hexagonal YCl$_{3}$ (No. 176)
functional: PBEsol
VRH shear modulus G: 20.80 GPa
isotropic Young's modulus in the Voigt–Reuss–Hill (VRH) scheme: 53.04 GPa
c$_{11}$: 52.98 GPa
c$_{12}$: 18.51 GPa
c$_{13}$: 42.20 GPa

La5CoSn (P4/mmm), -2.4% biaxial strain in the (001) plane
functional: r2SCAN
lattice parameter a: 4.882 angstrom
c: 8.505 angstrom
ρ: 7.144 g/cm^3
mean nearest-neighbor separation: 3.084 angstrom
minimum first-shell distance around Co: 2.936 angstrom
longest Co bond length in the first coordination shell: 2.936 angstrom

rock-salt CdTe, -1.5% biaxial strain in the (111) plane
functional: PET-MAD-S 1.6 (machine-learned potential)
cell volume per atom: 27.7 Å³/atom
expt.: unstrained CdTe (F-43m): volume 34.01 Å³/atom (diffraction)

tetragonal CuAlBr$_{4}$ (No. 82)
functional: HSE06
heat of formation: -1.09 eV per atom

tetragonal Ti$_{3}$Ru$_{2}$Fe (No. 123), at 6 GPa
functional: r2SCAN
relative volume variation: -2.547 %

hexagonal La$_{3}$Pt$_{2}$AuIn$_{3}$ (No. 189)
functional: PBEsol+U
cell volume per atom: 23.6 Å³/atom

orthorhombic CBr$_{3}$F (No. 62), at 3 GPa
functional: r2SCAN+D3(BJ)
longest F bond length in the first coordination shell: 1.340 angstrom
relative volume variation: -16.45 %

InGa5P2Sb4 (P3m1)
functional: PET-MAD-S 1.6+D3(BJ) (machine-learned potential)
cell volume per atom: 26.4 Å³/atom

trigonal Pb$_{2}$Cd$_{3}$SnS$_{6}$ (No. 156)
functional: PBEsol
computed smallest direct gap: 0.519 eV

tetragonal Ta$_{3}$TiW$_{2}$Pt$_{2}$ (No. 107)
functional: EAM (force field)
lowest zone-center optical phonon frequency (negative if imaginary): 75.11 1/cm

tetragonal Rh$_{8}$CuNi (No. 123), at 4 GPa
functional: r2SCAN
cell volume per atom: 13.1 Å³/atom

monoclinic MnFe$_{8}$Pt$_{3}$ (No. 10)
functional: PBEsol
remark: not the ground state
lattice parameter a: 5.178 angstrom
unit cell dimension b: 3.717 angstrom
c: 8.059 angstrom
ρ: 12.08 g/cm^3
mean nearest-neighbor separation: 2.553 angstrom
β (conventional cell): 105.5 degrees

CoAg3Au2Sn8 (Pm)
functional: GAM
D(E) averaged from about 0.4 eV below to about 0.4 eV above E$_{F}$: 0.447 states/eV per atom

tetragonal MgPb$_{4}$SSe$_{4}$ (No. 87), -1% biaxial strain in the (001) plane
functional: PBEsol
directional harmonic mean hole mass ⟨1/m$_{h}$*⟩⁻¹: 0.171 mₑ
strain energy: 2.747 meV atom⁻¹
average in-plane stress (σ$_{xx}$ + σ$_{yy}$)/2 (tensile > 0): -1.603 GPa

Rh2Pd2SbAs (P4mm), -2% uniaxial strain along [110]
functional: PBEsol
D(E) averaged from about 0.2 eV below to about 0.2 eV above E$_{F}$: 0.153 states/eV per atom
strain energy: 4.128 meV atom⁻¹
applied uniaxial stress (σ > 0 for tension): -4.180 GPa

tetragonal CsRbPtCl$_{4}$Br$_{2}$ (No. 119)
functional: PBEsol
heat of formation: -1.29 eV per atom

RbCrS2O8 (P-3)
functional: TASK
maximum site-projected spin moment: 3.031 Bohr magnetons

triclinic InHO (No. 2)
functional: r2SCAN+D3(BJ)
cell volume per atom: 14.9 Å³/atom

Sc2TaN3O (Immm)
functional: MACE-MPA-0 (machine-learned potential)
remark: without LO-TO splitting
highest optical phonon frequency at Γ: 828 1/cm

tetragonal HfFe$_{4}$Al$_{8}$ (No. 139), at 10 GPa
functional: PBEsol
cell volume per atom: 12.9 Å³/atom

MnFe2Si (Fm-3m)
functional: r2SCAN
cell volume per atom: 10.7 Å³/atom
expt.: volume 10.92 Å³/atom (diffraction)

orthorhombic Cd$_{5}$Ir$_{6}$Al (No. 71)
functional: r2SCAN
cell volume per atom: 16.1 Å³/atom

tetragonal W$_{5}$Si$_{3}$, at 3 GPa
functional: optB86b-vdW
D(E) averaged from about 0.4 eV below to about 0.4 eV above E$_{F}$: 0.567 states/eV per atom

orthorhombic Al$_{2}$B$_{4}$N$_{3}$As$_{3}$ (No. 38), on the lattice of Ga2B4N3As3
functional: r2SCAN
directional harmonic mean hole mass ⟨1/m$_{h}$*⟩⁻¹: 0.462 mₑ

hexagonal Au$_{2}$Al (No. 194)
functional: BEEF-vdW
D(E) averaged from about 0.2 eV below to about 0.2 eV above E$_{F}$: 0.258 states/eV per atom

tetragonal BaLaFeRuO$_{6}$ (No. 113)
functional: r2SCAN
ρ: 7.035 g/cm^3
mean nearest-neighbor separation: 2.116 angstrom
lattice parameter a: 5.536 angstrom
c: 8.151 angstrom

trigonal LuInPbCl$_{6}$ (No. 149)
functional: r2SCAN0
computed smallest direct gap: 5.632 eV

rhombohedral MnAl$_{2}$GeO$_{6}$ (No. 146)
functional: MACE-MPA-0 (machine-learned potential)
cell volume per atom: 9.8 Å³/atom

monoclinic ZrSe$_{3}$ (No. 11)
functional: GFN1-xTB (tight binding)
remark: doubtful: it relaxed to a cell whose proportions differ from the given one's by over 8%
cell volume per atom: 22.0 Å³/atom
expt.: volume 23.89 Å³/atom (diffraction)

tetragonal Mg$_{2}$TiHg (No. 123)
functional: r2SCAN
c$_{13}$: 53.28 GPa
c$_{33}$: 106.9 GPa
c$_{44}$: 58.20 GPa
ν$_{VRH}$: 0.291

HfZrTaS$_{6}$, freestanding sheet, +2.4% biaxial strain in its plane
functional: LDA
electron work function: 5.48 eV

monoclinic ordered Hf$_{0.5}$Ti$_{0.5}$Te$_{2}$ (No. 10)
functional: rVV10
D(E) averaged from about 0.4 eV below to about 0.4 eV above E$_{F}$: 0.485 states/eV per atom